{"formula": "titanium molybdenum sulfide TiMoS₄", "sg": "P6̄m2", "case": "uniaxially strained by -0.5% along [11̄00]", "xc": "optB88-vdW", "remark": "doubtful", "average DOS within approximately ±0.2 eV of the Fermi level [states/eV per atom]": 0.175}
{"formula": "BaSrRu2O6", "sg": "Amm2", "xc": "PW91", "average DOS within approximately ±0.2 eV of the Fermi level [states/eV per atom]": 0.649}
{"formula": "lead cadmium telluride PbCdTe₂", "sg": "R3̄m", "xc": "PBE", "length of lattice vector a [Å]": 4.480, "unit-cell edge length c [Å]": 21.87, "ρ_calc [g/cc]": 7.531, "mean nearest-neighbour (NN) spacing [Å]": 3.121}
{"formula": "titanium tungsten nitride TiWN₂", "sg": "P6̄", "xc": "r2SCAN", "ρ_calc [g/cc]": 10.23, "mean nearest-neighbour (NN) spacing [Å]": 2.022, "length of lattice vector a [Å]": 5.095, "unit-cell edge length c [Å]": 5.626, "mean first-shell distance ⟨R⟩ for the Ti site [Å]": 2.094}
{"formula": "sodium samarium sulfide NaSmS₂", "sg": "P4/mmm", "case": "-2.4% biaxial strain in (001), no Poisson relaxation", "xc": "PBE", "average DOS within approximately ±0.2 eV of the Fermi level [states/eV per atom]": 1.615, "mean carrier speed at the Fermi energy [10⁵ m/s]": 0.818, "spin polarization ratio near the Fermi energy [%]": 99.46, "maximum spin magnetic moment on a single atom [μ_B]": 5.152, "energy relative to the unstrained structure [meV/atom]": 12.68, "half-trace of the in-plane stress tensor (compression negative) [GPa]": -3.667}
{"formula": "ordered In₁.₅Ga₀.₅O₃", "sg": "R3", "case": "under +1.2% shear between [0001] and [112̄0]", "xc": "SevenNet-0+D3(BJ) (machine-learned potential)", "energy relative to the unstrained structure [meV/atom]": 0.303, "shear stress [GPa]": 0.661}
{"formula": "GaAl2As3", "sg": "Cc", "xc": "PBE+D3(BJ)", "theoretical Eg^dir [eV]": 1.481}
{"formula": "ferroelectric orthorhombic hafnium oxide", "xc": "r2SCAN", "elastic Debye temperature θD [K]": 500.3, "lab value": "HfO2 (P21/c): Debye temperature = 484 K (polycrystal, from elastic constants, from sonic-resonance elastic moduli)"}
{"formula": "copper gallium oxide", "sg": "Cmc2₁", "case": "under biaxial strain of -0.75% in the (001) plane", "xc": "rev-vdW-DF2", "average DOS within approximately ±0.2 eV of the Fermi level [states/eV per atom]": 0.390, "energy relative to the unstrained structure [meV/atom]": 0.646, "half-trace of the in-plane stress tensor (compression negative) [GPa]": -0.973}
{"formula": "Cd5S4Se", "sg": "R3m", "case": "+1.6% biaxial strain in the (10-10) plane", "xc": "SevenNet-l3i5 (machine-learned potential)", "volume per atom [Å^3/atom]": 27.3}
{"formula": "LiCrPBr", "sg": "P3m1", "case": "+3% biaxial strain in the (0001) plane", "xc": "HSE06", "net spin moment [μB per atom]": 0.75}
{"formula": "barium iron tin oxide BaFe₂SnO₆", "sg": "P4/mmm", "xc": "PET-OMat-S (machine-learned potential)", "volume per atom [Å^3/atom]": 12.3}
{"formula": "yttrium niobate", "sg": "P4̄m2", "case": "P = 6 GPa", "xc": "PBEsol", "volume per atom [Å^3/atom]": 10.9, "lab value": "YNbO4 (C2/c) at ambient pressure: volume = 12.22 Å³/atom (diffraction)"}
{"formula": "MnCoOS", "sg": "Cm", "case": "-2% uniaxial strain along [010]", "xc": "PBE", "net spin moment [μB per atom]": 0.00}
{"formula": "MoTiGeSi₃", "sg": "Amm2", "xc": "r2SCAN", "E_f [eV per atom]": -0.32}
{"formula": "Li2InMg", "sg": "Fm-3m", "case": "at 2 GPa", "xc": "LDA", "average DOS within approximately ±0.2 eV of the Fermi level [states/eV per atom]": 0.276, "Hill-averaged shear modulus GH [GPa]": 32.46, "aggregate Young's modulus Y (VRH) [GPa]": 79.18, "elastic stiffness coefficient c11 [GPa]": 66.11, "elastic stiffness coefficient c12 [GPa]": 37.56, "elastic stiffness coefficient c44 [GPa]": 55.71}
{"formula": "RhCuAl2", "sg": "P4/mmm", "case": "+2% biaxial strain in the (001) plane", "xc": "PBE", "average DOS within approximately ±0.2 eV of the Fermi level [states/eV per atom]": 0.372, "mean carrier speed at the Fermi energy [10⁵ m/s]": 6.024, "energy relative to the unstrained structure [meV/atom]": 5.563, "half-trace of the in-plane stress tensor (compression negative) [GPa]": 3.095}
{"formula": "Y3InGaN5", "sg": "R3m", "xc": "HSE03", "theoretical Eg^dir [eV]": 2.384}
{"formula": "niobium aluminum telluride Nb₄AlTe₈", "sg": "F4̄3m", "case": "under biaxial strain of -3% in the (111) plane", "xc": "r2SCAN", "theoretical Eg [eV]": 0.00}
{"formula": "sodium bismuth sulfide", "sg": "R3̄m", "case": "+1.6% biaxial strain in (0001), no Poisson relaxation", "xc": "PBEsol", "effective mass of electrons [m0]": 0.24}
{"formula": "GeSi3O8", "sg": "C2", "case": "+2% biaxial strain in the (100) plane", "xc": "LDA", "volume per atom [Å^3/atom]": 14.3}
{"formula": "tungsten vanadium sulfide WVS₄", "sg": "P6̄m2", "xc": "r2SCAN", "remark": "doubtful: it includes the strain energy of another functional's geometry", "E_f [eV per atom]": -0.99}
{"formula": "fluorite-type lutetium dihydride", "sg": "Fm3̄m", "case": "under biaxial strain of -0.5% in the (111) plane", "xc": "WC", "average DOS within approximately ±0.2 eV of the Fermi level [states/eV per atom]": 0.192, "mean carrier speed at the Fermi energy [10⁵ m/s]": 7.188}
{"formula": "HfZr3C4", "sg": "Pm-3m", "xc": "LAK", "remark": "doubtful: it includes the strain energy of another functional's geometry", "E_f [eV per atom]": -0.99}
{"formula": "VO2", "sg": "Fm-3m", "case": "at 6 GPa", "xc": "PBEsol", "average DOS within approximately ±0.2 eV of the Fermi level [states/eV per atom]": 0.628, "mean carrier speed at the Fermi energy [10⁵ m/s]": 1.520, "spin polarization ratio near the Fermi energy [%]": 100, "maximum spin magnetic moment on a single atom [μ_B]": 1.105}
{"formula": "ordered Ga₁.₅Al₀.₅O₃", "sg": "Cm", "case": "under biaxial strain of -1.5% in the (001) plane", "xc": "SevenNet-l3i5 (machine-learned potential)", "energy relative to the unstrained structure [meV/atom]": 4.800, "half-trace of the in-plane stress tensor (compression negative) [GPa]": -4.851}
{"formula": "molybdenum rhenium sulfide MoReS₄", "sg": "P6̄m2", "case": "P = 6 GPa", "xc": "r2SCAN+rVV10", "length of lattice vector a [Å]": 3.126, "unit-cell edge length c [Å]": 11.60, "ρ_calc [g/cc]": 6.941, "mean nearest-neighbour (NN) spacing [Å]": 2.384, "⟨d⟩ from the Mo site to its 6 NNs [Å]": 2.387}
{"formula": "zinc-blende ZnS", "sg": "F4̄3m", "case": "under biaxial strain of -1% in the (111) plane", "xc": "Stillinger-Weber (force field)", "remark": "without LO-TO splitting", "maximum zone-center phonon frequency (no LO-TO splitting) [cm⁻¹]": 479, "lab value": "unstrained ZnS (F-43m): highest zone-centre phonon = 277 cm⁻¹ (Raman scattering at room temperature)"}
{"formula": "Al₃Ga₃P₅As", "sg": "Pmm2", "case": "uniaxially strained by -0.5% along [100]", "xc": "PET-MAD-S 1.6 (machine-learned potential)", "energy relative to the unstrained structure [meV/atom]": 0.190, "uniaxial stress (+ tensile, − compressive) [GPa]": -0.600}
{"formula": "Mg2GeSiN4", "sg": "Pc", "xc": "LDA", "volume per atom [Å^3/atom]": 11.1}
{"formula": "AlInAsSb", "sg": "P3m1", "case": "+1.5% biaxial strain in (101̄0), no Poisson relaxation", "xc": "LDA", "remark": "without LO-TO splitting", "maximum zone-center phonon frequency (no LO-TO splitting) [cm⁻¹]": 334}
{"formula": "Mn-Fe compound MnFe₃", "sg": "R3̄m", "case": "under biaxial strain of +0.5% in the (112̄0) plane", "xc": "PET-OMat-S (machine-learned potential)", "volume per atom [Å^3/atom]": 11.3}